## Th3Te3H3IBr2 (Cm)
r2SCAN+rVV10 results
formation energy per atom: -1.4 eV per atom

## Tl3RbS2 (P-4m2), at 0.5 GPa
r2SCAN results
remark: without LO-TO splitting
ω_max(Γ): 183 cm⁻¹

## Ta2Se3 (P21/m), -1.2% biaxial strain in the (100) plane
r2SCAN results
unit-cell parameter a: 6.651 Å
b-axis length: 3.384 Å
c-axis lattice parameter: 9.158 Å
density: 9.944 g/cc
mean nearest-neighbour distance: 2.570 Å
shortest Ta nearest-neighbour distance: 2.515 Å
experiment: Ta2Se3 (P21/m): a = 6.495, b = 3.408, c = 9.206 Å (cell quoted from ICSD 42982, on the paper's own axes); unstrained Ta2Se3 (Mo2S3 type, P21/m): density 10.04 g/cm³ (X-ray density, X-ray diffraction)

## HfNb2Au (P4/mmm)
r2SCAN+SOC results
atomic volume: 19 Å3/atom

## NaAlBiH (P63mc)
WC results
atomic volume: 24 Å3/atom

## AuBiO4 (I-4)
HSE06 results
theoretical Eg (direct): 2.527 eV

## InGaPSb (Pmm2), +1.5% uniaxial strain along [100]
PBEsol results
frequency of the lowest Γ-point optical mode (negative values denote imaginary frequencies): 29.78 cm⁻¹

## Pb2SiGe2 (Cm)
BEEF-vdW results
formation energy per atom: 0.3 eV per atom

## Sc2ZrPt3 (Immm)
SevenNet-l3i5 (machine-learned potential) results
remark: without LO-TO splitting
ω_max(Γ): 220 cm⁻¹

## Na2CaSbH (P4/mmm)
LDA results
electron effective mass: 0.36 m_e

## ordered In0.5Al0.25Ga0.25Te (P1)
BEEF-vdW results
electron effective mass: 0.26 m_e

## Li2BiSbS4 (P2/m)
HISS+SOC results
theoretical Eg (direct): 1.492 eV

## ordered In0.25Ga0.75P0.25Sb0.75 (P3m1)
r2SCAN results
frequency of the lowest Γ-point optical mode (negative values denote imaginary frequencies): 33.35 cm⁻¹

## Na2ZnGeTe4 (I-4)
PET-OMat-S (machine-learned potential) results
VRH shear modulus G: 6.68 GPa
VRH Young's modulus: 18.05 GPa
stiffness matrix element C11: 42.97 GPa
stiffness matrix element C12: 15.57 GPa
stiffness matrix element C13: 17.85 GPa
stiffness matrix element C33: 17.27 GPa

## SrLaAg2P2 (P-3m1)
HSE06 results
formation energy per atom: -0.9 eV per atom

## GeBi2Te4 (R-3m), +1.5% strain along [1-100], no Poisson relaxation
rVV10 results
theoretical Eg (direct): 0.476 eV
experiment: unstrained GeBi2Te4 (R-3m): band gap 0.18 eV

## ordered MgSn0.5Ge0.5N2 (Pmn21), -1.5% strain along [100], no Poisson relaxation
r2SCAN+D3(BJ)-ATM results
average ε∞: 5.057
mean long-wavelength refractive index: 2.249

## CsRbLi2Zn2O4 (C222)
rMS-RPBEl results
atomic volume: 16 Å3/atom

## WMoTaC3 (P-6), keeping the WMoCrC3 lattice
PBEsol results
mean density of states in a window of roughly ±0.2 eV centred on EF: 0.325 states/eV per atom

## V4NiPd (Cmmm), +3% biaxial strain in the (001) plane, other dimensions held
HSE06 results
mean density of states in a window of roughly ±0.2 eV centred on EF: 0.688 states/eV per atom
total energy per atom referenced to zero strain: 30.83 meV atom⁻¹
mean in-plane normal stress in the tension-positive convention: 11.91 GPa

## AlInSi2O7 (C2)
r2SCAN results
density: 4.388 g/cc
mean nearest-neighbour distance: 1.690 Å
unit-cell parameter a: 6.401 Å
b-axis length: 8.173 Å
c-axis lattice parameter: 4.597 Å
lattice parameter β (conventional cell): 102.7 °

## VNi5 (P-62m)
MACE-MPA-0 (machine-learned potential) results
atomic volume: 11 Å3/atom

## CaGe3S4 (Pm), -1.2% equibiaxial strain in (010)
LDA results
remark: doubtful: the cells may differ in a second way, such as a distortion that only some of them made, so their differences needn't come from the stated change
total energy per atom referenced to zero strain: -2.712 meV atom⁻¹

## KLaSn2O6 (C2/m)
HSE06 results
elastic-constant Debye temperature TD: 347.8 K

## Pd2B (Pnnm)
r2SCAN results
mean density of states in a window of roughly ±0.4 eV centred on EF: 0.253 states/eV per atom

## TaNbCo3Cu (R3m)
PBEsol results
mean density of states in a window of roughly ±0.2 eV centred on EF: 1.191 states/eV per atom

## Fr2Tl2I3Br (Pm)
PBEsol results
atomic volume: 47 Å3/atom

## Lu3GaSiGe3O14 (C2/m)
WC results
remark: doubtful: it includes the strain energy of another functional's geometry
mixing energy relative to Lu4SiGe3O14 and Ga4SiGe3O14 in the R-3m structure: -6.083 meV atom⁻¹

## Fr2TlIn3Cl6 (Amm2)
optB88-vdW results
electron effective mass: 0.61 m_e

## ordered In0.2Al0.8P (Imm2), +4.5% shear, axes [100] and [001]
GW (G₀W₀@r2SCAN) results
theoretical energy gap: 2.1 eV

## Hg6Se5Te (P3m1)
r2SCAN results
remark: without LO-TO splitting
ω_max(Γ): 173 cm⁻¹

## ZrTa3Ge2 (I4mm)
PBEsol results
remark: without LO-TO splitting
ω_max(Γ): 263 cm⁻¹